formula	space group	case	method	average volume per atom [Å^3/atom]	experimental value
TiTa<sub>2</sub>NbC<sub>4</sub>	P2/m	(001) in-plane biaxial strain of -0.75%	DFT-r2SCAN	10.8	-
NiZnSn2	P-3m1	-	DFT-r2SCAN	19.0	-
CoNi<sub>3</sub>Si<sub>4</sub>	R3	(0001) in-plane biaxial strain of -1%	DFT-PBE	11.2	-
Ba<sub>2</sub>TiSnO<sub>6</sub>	P4/mmm	-	DFT-PBEsol	13.3	-
alpha-GeTe	R3m	-	PW91	28.1	GeTe (Fm-3m): volume 27.16 Å³/atom (diffraction)
beta1-NiZn	P4/mmm	-	DFT-PBEsol	11.5	volume 12.19 Å³/atom (diffraction)
AuCoPtSn	F-43m	-	DFT-PBE	16.7	-
Al<sub>4</sub>P<sub>2</sub>AsSb	Pmm2	+1.5% uniaxial strain parallel to [100]	DFT-PBE	23.8	-
TlAlZr2O6	Amm2	-	SevenNet-0 (machine-learned potential)	19.1	-
ordered CdSe<sub>0.625</sub>Te<sub>0.375</sub>	P3m1	(0001) in-plane biaxial strain of -3%	PET-OMat-S (machine-learned potential)	31.1	-
ZnSn<sub>3</sub>O<sub>4</sub>	P4mm	at 0.5 gigapascals	DFT (LDA)	16.1	-
Pt<sub>2</sub>HgCoO<sub>4</sub>	P2/m	-	DFT-PBEsol	12.2	-
IrNiGeSi	Pm	-1.5% biaxial strain in the (001) plane	DFT-PBE	14.1	-
Ca3Mn2Zn2P4	C2/m	-	DFT-PBE	19.9	-
Mg<sub>6</sub>AuPd	P4/mmm	-	EAM (force field)	20.4	-
GaAlNP	P3m1	-2.4% uniaxial strain parallel to [11-20]	DFT (LDA)	14.9	-
Cu3Sn	Pmmn	-	MACE-MPA-0 (machine-learned potential)	14.4	volume 14.05 Å³/atom (diffraction)
Mg2Zn3O5	C2/m	-	PET-OMAD-S (machine-learned potential)	9.6	-
MgNiTe<sub>2</sub>	P-4m2	-	MACE-MPA-0 (machine-learned potential)	28.9	-
Sn3Ge5	Pm	-	PET-OMAD-S (machine-learned potential)	27.2	-
titanium dioxide(B)	C2/m	at 4 gigapascals	GFN1-xTB (tight binding)	10.3	TiO2 (P42/mnm) at ambient pressure: volume 10.38 Å³/atom (diffraction)
TaVO<sub>5</sub>	P2<sub>1</sub>/m	-	PBE+D3(BJ)	12.2	TaVO5 (Pnma): volume 16.19 Å³/atom (diffraction)
CsScBr<sub>2</sub>Cl	P4/mmm	(110) in-plane biaxial strain of +1.5%	RPBE	34.5	-
alpha-Ti	P63/mmc	+1.6% biaxial strain in the (0001) plane	GFN1-xTB (tight binding)	18.6	unstrained Ti (P63/mmc): volume 17.66 Å³/atom (diffraction)